Compound	Symmetry	expt.	Method	Result
Mn₂Pd₉Au	P4/mmm	-	r2SCAN	states at Fermi level with spin-orbit coupling 0.84 per eV per atom
Ca4ZnAl3	Pmm2	-	r2SCAN	elastic constant (C11) 26.6 GPa; elastic constant (C12) 27.5 GPa; elastic constant (C13) 27.3 GPa; elastic constant (C22) 95.3 GPa; elastic constant (C23) 22.0 GPa; elastic constant (C33) 68.9 GPa
Sr₄AuSb₂	R3̄m	-	r²SCAN+rVV10	states at the Fermi level per eV per atom of its element (Sr 4d) 0.53; states at the Fermi level per eV per atom of its element (Au 5d) 0.012; states at the Fermi level per eV per atom of its element (Sb 5s) 0.056; states at the Fermi level per eV per atom of its element (Sb 5p) 0.048
ZrTiCoPd	P4mm	-	r²SCAN + spin-orbit coupling	orbital moments (spins along c, Zr) -0.003 μB; orbital moments (spins along c, Ti) -0.006 μB; orbital moments (spins along c, Co) 0.044 μB; orbital moments (spins along c, Pd) 0.001 μB; orbital moments (spins along a, Zr) 0.002 μB; orbital moments (spins along a, Ti) -0.004 μB
NaLiNpS₃	P2₁/m	-	r2SCAN	sizes of spin moments (with spin-orbit coupling, Np) 2.69 μB
PtAg₂Au₉	P4/mmm	-	r2SCAN	mean Bader charge (Pt) -0.11 e; mean Bader charge (Ag) 0.30 e; mean Bader charge (Au) -0.06 e
AgNO2	Imm2	-	r²SCAN+rVV10	hole mass (along c) 1.2 m_e; hole mass (along b) 1.7 m_e; hole mass (along a) 2.8 m_e
GeS	P2₁2₁2₁	GeS (orthorhombic layered, Pnma): hole mass 2.44 m_e (along c, 77 K, ARPES)	r2SCAN	electron density of states mass 0.71 m_e; effective density of conduction states at 300 K 1.5e+19 per cm³; distance to the next conduction band 0.00 eV; hole mass 0.99 m_e; hole density of states mass 1.6 m_e; effective density of valence states at 300 K 5.1e+19 per cm³
Cu₂Ga	Pnma	-	r2SCAN	reflectance (450 nm) 60 %; reflectance (550 nm) 69 %; reflectance (633 nm) 73 %; reflectance (650 nm) 73 %
Sr₃La₃Ge₄	Amm2	-	r2SCAN	states at the Fermi level per eV per atom of its element (Sr 4d) 0.14; states at the Fermi level per eV per atom of its element (La 5d) 0.28; states at the Fermi level per eV per atom of its element (La 4f) 0.023; states at the Fermi level per eV per atom of its element (Ge 4s) 0.001; states at the Fermi level per eV per atom of its element (Ge 4p) 0.12
ScMnIn₅	P4/mmm	-	r2SCAN	mean Bader basin volume (Sc) 13.3 Å³; mean Bader basin volume (Mn) 15.0 Å³; mean Bader basin volume (In) 26.0 Å³
NiRhTe₄	C2/m	-	r²SCAN+rVV10	plasma frequency 4.17 eV; rms Fermi velocity 6.71 ×10⁵ m/s; resistivity times mean free path 20.5 ×10⁻¹⁶ Ω m²; lowest plasma frequency 3.31 eV; highest plasma frequency 4.61 eV; resistivity times mean free path along best axis 17.3 ×10⁻¹⁶ Ω m²
CuSeS	P2/m	-	r2SCAN	nearest neighbours (S–S) 2.04 Å; nearest neighbours (Se–Se) 2.31 Å; nearest neighbours (Cu–Se) 2.48 Å
La₂Rh₄Ge₃Bi	P4̄m2	-	r2SCAN	formation energy -0.82 eV per atom
Na₃Sn₂Cl₇	Cmc2₁	-	r²SCAN+rVV10	energy above hull 43 meV/atom; cohesive energy 3.27 eV/atom; density 2.98 g/cm³; formation energy with spin-orbit coupling -1.638 eV/atom
RbTl₂UI₈	P1̄	-	r²SCAN+U	formation energy -0.95 eV per atom